Calculated properties

formula	space group	case	measured	method	remark	result
MoReS2Se2	P3m1	-	-	PBE+D3(BJ)	-	V/N 18.2 Å³/atom
CdH2O2	P3m1	-	CdH2O2 (Cm): volume = 9.85 Å³/atom (diffraction)	PBE+D3(BJ)	-	V/N 10.6 Å³/atom
AlSb	F-43m	at 4.5 GPa	AlSb (F-43m) at ambient pressure: band gap = 1.63 eV (300 K)	GW (G0W0@PBE)	-	calculated bandgap energy 1.58 eV
PtSeTeZn	P4/mmm	-	-	PET-OMAD-S (machine-learned potential)	without LO-TO splitting	top zone-centre optical mode 189 1/cm
Pd2InP	Pmn21	-	-	MS2	-	electronic DOS in a window of about ±0.2 eV centered on the Fermi energy 0.266 states/eV per atom
2H-MoTe2	P63/mmc	+3% biaxial strain in the (0001) plane	unstrained MoTe2 (2H hexagonal, P63/mmc): band gap = 0.83 eV	HSE06@PBE	-	calculated bandgap energy 0.94 eV
CFKO3Sr	P-6m2	-	volume = 16.07 Å³/atom (293 K, diffraction)	r²SCAN	-	V/N 16.0 Å³/atom
CuNiRh2	Cm	+1.5% uniaxial strain along [100]	-	DFT-LDA	-	electronic DOS in a window of about ±0.2 eV centered on the Fermi energy 1.486 states/eV per atom; average vF 2.071 10⁵ m/s; E(ε) − E(0) 1.628 meV atom⁻¹; σ (uniaxial, tension positive) 2.846 GPa
rhombohedral BaO3Ti	R3m	-	BaO3Ti (tetragonal, P4mm): band gap = 3.3 eV	GW (G0W0@LDA)	-	calculated bandgap energy 3.98 eV
HfSi8Ti7	Fmmm	-	-	r²SCAN	-	V/N 14.8 Å³/atom
Ta4Co7Cu	C2/m	-0.5% biaxial strain in the (100) plane	-	EAM (force field)	-	E(ε) − E(0) 0.616 meV atom⁻¹; mean in-plane stress (negative in compression) -1.544 GPa
Ba2O6VZr	I4/mmm	-	-	PBE+U	-	total magnetic moment per atom 0.10 μB per atom